DFT results

compound & space group & case & expt. & functional & remark & result \\
\hline
CrBr2 (chromous bromide) & P-1 & (001) plane strained biaxially by +1% & - & PBE+D3(BJ) & - & cell volume per atom 26.0 Å^3/atom \\
MgLi5P & P4/mmm & - & - & PET-OMat-S (machine-learned potential) & - & lowest ω_opt(Γ) (< 0 if imaginary) 70.15 cm^-1 \\
In2PAs & P-4m2 & +1.5% biaxial strain in the (001) plane & - & LDA & - & calculated E_gap 0.00 eV \\
TaWS4 & - & nanosheet, +1.5% in-plane biaxial strain & - & PBEsol & - & work function Φ 5.93 eV \\
ordered MoS1.25Se0.75 & Pm & ordering with Pm symmetry, 55% of pairs unlike & - & PBE+D3(BJ) & - & formation energy -0.89 eV/atom \\
BaSrZrNbO6 & F-43m & (110) plane strained biaxially by -0.8% & - & PET-OMat-S (machine-learned potential) & - & cell volume per atom 14.3 Å^3/atom \\
InGaAlP3 & P3m1 & - & - & PBEsol & - & hole conductivity effective mass (directional harmonic mean) 0.248 m0; Voigt–Reuss–Hill shear modulus 41.60 GPa; E_VRH 106.0 GPa; elastic tensor component C11 140.9 GPa; elastic tensor component C12 49.85 GPa \\
Ga3Al3As5Sb & P3m1 & - & - & PET-OMat-S (machine-learned potential) & - & compression modulus 61 GPa \\
keatite (SiO2) & P43212 & - & volume = 13.22 Å³/atom (293 K, diffraction) & SevenNet-l3i5 (machine-learned potential) & - & cell volume per atom 14.6 Å^3/atom \\
Ba2LaTaO6 & C2/m & - & - & PBEsol & doubtful & hole conductivity effective mass (directional harmonic mean) 1.531 m0 \\
InCu7O4 & P2/m & (100) plane strained biaxially by +3% & - & PBE+U & - & calculated E_gap 0.35 eV \\
PdCrO2 & C2/m & - & - & PBEsol & - & formation energy -1.40 eV/atom \\
ordered Ge0.5Si0.5O2 & I41md & - & - & PBE & - & density ρ 5.127 g/cm³; mean NN distance 1.798 Å; unit-cell parameter a 6.173 Å; c-axis lattice parameter 5.600 Å; mean distance between the germanium site and the 6 closest atoms 1.896 Å \\
Mo2Co & Fm-3m & - & - & WC & not the ground state & formation energy 0.65 eV/atom \\
rock-salt NbC & Fm-3m & +2.25% biaxial strain in the (001) plane & unstrained NbC (Fm-3m): volume = 11.16 Å³/atom (diffraction) & MEAM (force field) & - & cell volume per atom 12.2 Å^3/atom \\
Pt3Fe & Cmmm & (001) plane strained biaxially by +3% & - & PET-OMat-S (machine-learned potential) & - & elastic strain energy 27.85 meV/atom; average in-plane stress (σ_xx + σ_yy)/2 (tensile > 0) 9.998 GPa \\